Computed values

With r2SCAN+rVV10, we obtain for FePtSe4 in C2/m a mean net atomic charge of Fe from Bader analysis of 0.85 e, a mean net atomic charge of Pt from Bader analysis of 0.16 e and a mean net atomic charge of Se from Bader analysis of -0.25 e.
With r2SCAN, we obtain for LaScZn in P4/nmm an ε$_2$ at 0.5 eV excluding the intraband (Drude) term of 42, an ε$_2$ at 0.75 eV excluding the intraband (Drude) term of 39, an ε$_2$ at 1 eV excluding the intraband (Drude) term of 37, an ε$_2$ at 1.25 eV excluding the intraband (Drude) term of 31, an ε$_2$ at 1.5 eV excluding the intraband (Drude) term of 26 and an ε$_2$ at 2 eV excluding the intraband (Drude) term of 21.
Calculations on CaPdSi2 in Cmcm with r2SCAN yield an absorption cross section per particle volume (C$_{abs}$/V) for a small sphere immersed in water, 400 to 700 nm of 22 μm²/μm³ and an absorption cross section per particle volume (C$_{abs}$/V) for a small sphere immersed in water, 700 to 1350 nm of 8.7 μm²/μm³.
With r2SCAN+rVV10, we obtain for C$_{10}$H$_8$N$_{14}$Zn in #2 a B/G of 2.46, a speed of longitudinal sound waves of 3.71 km/s, a S-wave velocity V$_S$ of 1.90 km/s, a v$_m$ of 2.13 km/s, a Debye temperature of 287 K and a lower limit of lattice thermal conductivity of 0.86 W/m-K.
Calculations on PaBr3Cl in Cmcm with r2SCAN+rVV10 yield a net spin moment of 0.00 Bohr magnetons per atom.
Calculations on Cs3Sm2TmSe6 in C2/m, No. 12 with r2SCAN+rVV10 yield an electron effective mass along the b axis of 0.44 mₑ, a m$_e$* along a of 0.44 mₑ and an out-of-plane (⊥ ab) electron effective mass m* of 0.58 mₑ.
Calculations on V$_2$CrFe in #225 with r2SCAN yield a Curie temperature of 1760 K, a molecular-field ordering temperature of 2480 K, a θ$_{CW}$ of -6090 K and a bandwidth of the spin-wave dispersion of 757 meV.
With r2SCAN, we obtain for AgZnGaS$_3$ in #8 an Ag 4d orbital occupancy per atom of 9.8, a mean energy of the filled silver 4d states measured from the valence band edge of -3.17 eV, a Zn 3d orbital occupancy per atom of 10, a mean energy of the filled zinc 3d states measured from the valence band edge of -6.95 eV, a Ga 4s orbital occupancy per atom of 1.0 and a mean energy of the filled gallium 4s states measured from the valence band edge of -8.54 eV.
Calculations on Cu$_6$Au$_5$Si in #71 with r2SCAN yield a mean Bader atomic volume of copper of 11.0 Å^3, a mean Bader atomic volume of gold of 18.2 Å^3 and a mean Bader atomic volume of silicon of 13.3 Å^3.
With r2SCAN+rVV10, we obtain for BiSbTeSe$_2$ in #160 a nearest-neighbour Bi–Se distance of 2.87 angstrom, a nearest-neighbour Sb–Te distance of 2.97 angstrom and a nearest-neighbour Sb–Se distance of 3.03 angstrom.
Calculations on Sc$_3$Zr in #194 with r2SCAN yield an electronic DOS at the Fermi energy of 1.17 per eV per atom.
With r2SCAN, we obtain for LuCu6O8 in Fm-3m a Cu NQCC (absolute value) of 4.33 MHz, a max. NQR freq. (Cu) of 2.20 MHz, a main component V$_{zz}$ of the EFG tensor at O of -12.0 ×10²¹ V/m², an oxygen electric field gradient (EFG) asymmetry parameter of 0.14, an O NQCC (absolute value) of 7.41 MHz and a max. NQR freq. (O) of 2.21 MHz.
With r2SCAN+rVV10, we obtain for BaYPdTe$_3$ in #63 a nearest-neighbour Pd–Te distance of 2.67 angstrom, a nearest-neighbour Y–Te distance of 3.02 angstrom and a nearest-neighbour Ba–Te distance of 3.46 angstrom.
Calculations on Cs$_4$AuH$_2$Cl in #10 with r2SCAN+rVV10 yield a main component V$_{zz}$ of the EFG tensor at Cl of 0.55 ×10²¹ V/m², a chlorine electric field gradient (EFG) asymmetry parameter of 0.02, a Cl NQCC (absolute value) of 1.09 MHz and a max. NQR freq. (Cl) of 0.545 MHz.
With r2SCAN+rVV10, we obtain for ZrP$_2$S$_6$ in #146 an electron effective mass in the ab plane of 1.4 mₑ and an effective electron mass in the c direction of 2.7 mₑ.
Calculations on LuBiO$_4$ in #14 with r2SCAN yield a splitting of the top two valence bands of 0.00 eV.
With r2SCAN+rVV10, we obtain for C$_6$H$_4$Cl$_2$N$_2$NiO in #13 a mean Bader atomic volume of nickel of 9.6 Å^3, a mean Bader atomic volume of carbon of 10.0 Å^3, a mean Bader atomic volume of oxygen of 11.7 Å^3, a mean Bader atomic volume of nitrogen of 10.8 Å^3, a mean Bader atomic volume of hydrogen of 5.7 Å^3 and a mean Bader atomic volume of chlorine of 27.8 Å^3.
Calculations on YScPdCu in #216 with r2SCAN yield a Drude plasma frequency of 5.54 eV, an rms band velocity at the Fermi level of 5.67 ×10⁵ m/s and a ρ·λ of 9.50 ×10⁻¹⁶ Ω m².
With r2SCAN, we obtain for CrB-type ZrNi a main component V$_{zz}$ of the EFG tensor at Zr of 2.42 ×10²¹ V/m², a zirconium electric field gradient (EFG) asymmetry parameter of 0.93, a Zr NQCC (absolute value) of 10.3 MHz, a max. NQR freq. (Zr) of 2.75 MHz, a main component V$_{zz}$ of the EFG tensor at Ni of 4.89 ×10²¹ V/m² and a nickel electric field gradient (EFG) asymmetry parameter of 0.64.
With r2SCAN, we obtain for K$_4$ReN$_3$ in #15 a formation energy from the elements of -0.39 eV/atom.
With r2SCAN, we obtain for Ta$_6$MoOs in #139 an ε$_2$ at 0.5 eV excluding the intraband (Drude) term of 37, an ε$_2$ at 0.75 eV excluding the intraband (Drude) term of 22, an ε$_2$ at 1 eV excluding the intraband (Drude) term of 23, an ε$_2$ at 1.25 eV excluding the intraband (Drude) term of 27, an ε$_2$ at 1.5 eV excluding the intraband (Drude) term of 27 and an ε$_2$ at 2 eV excluding the intraband (Drude) term of 20.
Calculations on Na$_2$LaYTe$_4$ in #10 with r2SCAN+rVV10 yield an effective mass of electrons at an angle of 2° to the crystallographic a axis of 0.48 mₑ, an electron effective mass along the b axis of 0.49 mₑ and an electron effective mass at 2° from the normal to the ab plane of 0.68 mₑ.
With r2SCAN+U, we obtain for CoFe$_3$(PO$_4$)$_4$ in #6 a net spin moment of 0.04 Bohr magnetons per atom.
With r2SCAN+rVV10, we obtain for Y$_4$Sb$_2$AsS in #10 an elastic shear modulus of 49.8 GPa, a modulus of elasticity in tension of 123 GPa, a Poisson's ratio (μ) of 0.23, a volumetric mass density of 5.63 g/cm³, an incompressibility K of 76.5 GPa and a universal anisotropy factor A$_U$ of 0.78.
Calculations on half-Heusler VRuSb in F-43m with r2SCAN shifted to the HSE06 gap yield a refractive index in the long-wavelength limit of 4.76, a clamped-ion dielectric permittivity ε(∞) of 22.6, a refractive index at a wavelength of 589 nm of 5.75, a photon energy hν at the 1 per micron onset of direct absorption of 1.75 eV, a computed absorption onset energy minus bandgap of 0.58 eV and a photon energy hν at the 10 per micron onset of direct absorption of 1.75 eV.
With r2SCAN, we obtain for NaGd(SO$_4$)$_2$·H$_2$O in #154 a separation of the valence-band edges of the two spin channels of 0.02 eV.
With r2SCAN, we obtain for Ca$_5$Au$_2$Ge$_2$ in #64 a R at λ = 450 nm of 48 %, a R at λ = 550 nm of 36 %, a R at λ = 633 nm of 38 % and a R at λ = 650 nm of 38 %.
With HSE06, we obtain for Mg2GaPN4 in Pmn21 a computed min. direct gap of 4.05 eV and a computed band-gap energy (incl. SOC) of 4.05 eV.
Measurements on NiSi (Pnma) find a plasma energy of 3.8 eV (Drude fit to optical constants). Calculations on B2 NiSi with r2SCAN yield an unscreened Drude plasma frequency ħω_p of 5.89 eV, an energy of the lowest plasmon mode of 21.98 eV, a localised surface plasmon Q factor (−ε$_1$/ε$_2$) for 633 nm light of 0.77, a solar absorptivity of the opaque material of 34 %, a light transmittance τ$_v$ of a 10 nm layer of 26 % and a mean imaginary dielectric constant ε₂ due to interband transitions at wavelengths of 800 to 2500 nm of 42.
Calculations on Bi$_2$AlTe$_2$BrCl$_4$ in #15 with r2SCAN shifted to the HSE06 gap with spin–orbit coupling yield a principal refractive index at 589 nm (27° from a) of 2.83, a RI at 589 nm (18° from the c axis) of 3.20 and an index of refraction along b at a wavelength of 589 nm of 3.59.
Calculations on CuAl2Cl8 in P21/c with r2SCAN+rVV10 yield a computed VBM–CBM gap of 1.24 eV.
With r2SCAN, we obtain for Ca$_3$Mg$_4$Ge$_4$ in #71 a PDOS(E$_F$) of calcium 3d orbitals per eV per atom of Ca of 0.14, a PDOS(E$_F$) of germanium 4s orbitals per eV per atom of Ge of 0.014 and a PDOS(E$_F$) of germanium 4p orbitals per eV per atom of Ge of 0.14.